DFT results

VPtSe4 [P2/m]; LAK; density of states within about 0.2 eV of the Fermi level: 0.457 states/eV per atom; spin polarisation near the Fermi level: 48.83 %; largest spin moment on one atom: 1.581 μB
YAg [#221]; DFT-r2SCAN; density of states within about 0.2 eV of the Fermi level: 0.587 states/eV per atom; mean Fermi velocity: 6.148 10⁵ m/s; shear modulus (Hill average): 28.38 GPa; Young's modulus (Hill average): 75.25 GPa; elastic constant C11: 100.7 GPa; elastic constant C12: 57.55 GPa; vs lab value: C11 = 102.4 GPa (300 K, experiment quoted from Morris et al. 2004), C12 = 54 GPa (300 K, experiment quoted from Morris et al. 2004)
BaCrSb2 [#139]; DFT (LDA); density of states within about 0.2 eV of the Fermi level: 0.744 states/eV per atom; largest spin moment on one atom: 3.272 μB
GdFe2Ge2 [#139]; DFT-PBE; density of states within about 0.2 eV of the Fermi level: 1.003 states/eV per atom; spin polarisation near the Fermi level: -52.28 %; largest spin moment on one atom: 6.790 μB
HfNb2TiC4 [#12], (001) in-plane biaxial strain of +1.2%; DFT-PBE; density of states within about 0.2 eV of the Fermi level: 0.326 states/eV per atom; energy relative to the unstrained cell: 6.116 meV/atom; mean in-plane stress, positive in tension: 6.925 GPa
Ti4VN5 [#166]; SCAN; density of states within about 0.2 eV of the Fermi level: 0.449 states/eV per atom
NbWS3Se [P3m1], +1.5% biaxial strain in the (0001) plane; GFN1-xTB (tight binding) (remark: doubtful: it relaxed to a cell whose proportions differ from the given one's by over 8%); density of states within about 0.2 eV of the Fermi level: 0.794 states/eV per atom; energy relative to the unstrained cell: 4.431 meV/atom; mean in-plane stress, positive in tension: 2.602 GPa
TiTaRuAl [#99]; rSCAN; density of states within about 0.2 eV of the Fermi level: 1.089 states/eV per atom; mean Fermi velocity: 2.538 10⁵ m/s
CoNi2Si6 [#71], ε_biax = -2.4% in the (001) plane, all other strains zero; DFT-PBE; density of states within about 0.2 eV of the Fermi level: 0.124 states/eV per atom
TaTiRu2 [#123], shear strain of +3% between the [110] and [001] directions; DFT-PBE (remark: doubtful); density of states within about 0.2 eV of the Fermi level: 0.886 states/eV per atom
TaSi3C4 [#156]; DFT-PBE; density of states within about 0.2 eV of the Fermi level: 0.349 states/eV per atom
Ni2InSb [P21], at 4 GPa; DFT (LDA); density of states within about 0.2 eV of the Fermi level: 0.462 states/eV per atom